Task: estimate the PBEsol result for the (110) SnSiO4 surface in C222_1 (10.2 Å thick).
Answer: mean NN distance 1.698 Å, film thickness t from the outermost nuclear positions 7.845 Å and minimum interatomic distance 1.604 Å

Task: estimate the PBE result for a 2D form of InS.
Answer: ionization potential (IP) 6.37 eV

Task: estimate the PBEsol result for Sn4Ge3C in P-43m.
Answer: crystallographic density Dx 5.878 g cm⁻³, mean NN distance 2.410 Å, unit-cell parameter a 5.839 Å, mean nearest-neighbour (NN) distance of carbon for a coordination number of 4 2.285 Å and mean nearest-neighbour (NN) distance of germanium for a coordination number of 4 2.620 Å

Q: What does non-SCC DFTB (tight binding) give for the (110) CSi2 surface in Imma (11.3 Å thick) (remark: doubtful: the cell isn't fully relaxed)?
A: The specific surface energy is 0.62 J/m^2.

Q: What does HSE06@PBE give for the (11-20) Na2PdC2 surface in P-3m1 (6.7 Å thick)?
A: The calculated Eg^dir is 1.583 eV.
As measured, bulk Na2PdC2 (P-3m1) has a smallest direct gap of 2.09 eV (powder, diffuse reflectance).

Task: estimate the HSE06@PBE result for a 2D form of Ga2SeS in P3m1 (1 monolayer).
Answer: calculated Eg^dir 3.195 eV

Task: estimate the PBE result for the (110) thortveitite-type In2Si2O7 surface (15.7 Å thick).
Answer: electron affinity (EA) 5.04 eV

Task: estimate the MACE-MPA-0 (machine-learned potential) result for HfZrO2STe in P21.
Answer: Voigt–Reuss–Hill shear modulus 28.73 GPa, E_VRH 79.36 GPa, maximum zone-centre phonon frequency ω_max of the modelled cell 468.4 cm⁻¹, mixing enthalpy with respect to P21 Zr2O2STe and P21 Hf2O2STe -4.246 meV/atom, Hill-averaged Poisson ratio 0.381 and speed of sound (longitudinal, polycrystalline) 4.434 km s⁻¹